Bi2Te2S (P6_3mc) | HSE06 hybrid DFT | calculated band gap 0.73 eV; vs experiment: Bi2Te2S (R-3m): band gap = 0.22 eV (polycrystal, from the Seebeck coefficient against temperature)
CaYGe2 (Cmcm) | r2SCAN meta-GGA | volume 25.8 Å³/atom
Cd3Zn7Cl16 (P2_1/m) | r²SCAN+rVV10 | net magnetic moment 0.00 μB/atom
Li7Pt2Bi3 (P-3m1) | r²SCAN+D4 | formation energy -0.54 eV/atom
NbSi (Pnma) | r2SCAN meta-GGA | net magnetic moment 0.00 μB/atom
Ti3C2S2 (R-3m) | r2SCAN meta-GGA | formation energy -1.13 eV/atom
ThSiC2 (Pbca) | r2SCAN meta-GGA | volume 14.1 Å³/atom
D03 Ta3W (Fm-3m) | r2SCAN meta-GGA | density 17.36 g/cm³ | energy above competing phases 24 meV/atom | cohesive energy 8.00 eV/atom | states at Fermi level 0.98 per eV per atom